At the PBEsol level, CoNiSi in F-43m shows a density of states within about 0.2 eV of the Fermi level of 1.462 states/eV per atom, a mean Fermi velocity of 2.077 10⁵ m/s and a spin polarisation near the Fermi level of -59.47 %.
According to revTPSS, Co2PI in P-6m2 (at 5 GPa) has a density of states within about 0.2 eV of the Fermi level of 0.709 states/eV per atom and a mean Fermi velocity of 3.224 10⁵ m/s.
According to LDA, Mn3Co2Ni in P-3m1 has a density of states within about 0.2 eV of the Fermi level of 1.479 states/eV per atom, a spin polarisation near the Fermi level of 17.45 % and a largest spin moment on one atom of 2.766 μB.
According to r2SCAN, TaMoN in P4/nmm (-2.25% equibiaxial strain in (110)) has a density of states within about 0.2 eV of the Fermi level of 0.241 states/eV per atom, an energy relative to the unstrained cell of 29.07 meV/atom and a mean in-plane stress, positive in tension of -17.32 GPa.
At the PBE level, Li2NbOsS6 in R-3 (at 4 GPa) shows a density of states within about 0.2 eV of the Fermi level of 0.678 states/eV per atom.
At the r2SCAN level, iridium ditelluride (IrTe2) in P-3m1 ((11-20)-plane biaxial strain: +1.5%, cell clamped out of plane) shows a density of states within about 0.2 eV of the Fermi level of 0.566 states/eV per atom and a mean Fermi velocity of 5.576 10⁵ m/s.
According to PBEsol, Cu2NiSb in Fm-3m has a density of states within about 0.2 eV of the Fermi level of 0.354 states/eV per atom and a mean Fermi velocity of 6.642 10⁵ m/s.
According to PBEsol, L10 FeNi in P4/mmm (at 10 GPa) has a density of states within about 0.2 eV of the Fermi level of 0.597 states/eV per atom, a mean Fermi velocity of 4.581 10⁵ m/s, a spin polarisation near the Fermi level of -27.74 % and a largest spin moment on one atom of 2.498 μB. Measurements on FeNi (alloy, Fm-3m) at ambient pressure find an ordered moment of 2.6 μB (for Fe, neutron diffuse scattering).
At the r²SCAN+rVV10 level, AlBNSb in Pmm2 shows a density of states within about 0.2 eV of the Fermi level of 0.225 states/eV per atom.
According to PBE+D3(BJ), titanium(IV) selenide (TiSe2) in P-3m1 (lattice fixed to that of SnSe2) (remark: doubtful) has a density of states within about 0.2 eV of the Fermi level of 0.303 states/eV per atom.
According to LDA, AlCNi3 in Pm-3m has a density of states within about 0.2 eV of the Fermi level of 0.392 states/eV per atom.
According to PBEsol, TaTiSi4 in Amm2 (lattice fixed to that of ZrTiSi4) has a density of states within about 0.2 eV of the Fermi level of 0.481 states/eV per atom.